First-principles data

PBEsol+DMFT gives D03 GaFe₃ [Fm3̄m] a calculated band gap of 0.00 eV.
rMGGAC predicts that wurtzite GaSb [P63mc] has a calculated band gap of 1.16 eV. As measured, GaSb (P63mc) has a band gap of 0.84 eV (nanostructure, monochromated valence EELS onset).
hybrid DFT (HSE06) predicts that Cu₂CsCl₂I [P2₁/m] has a calculated band gap of 3.52 eV.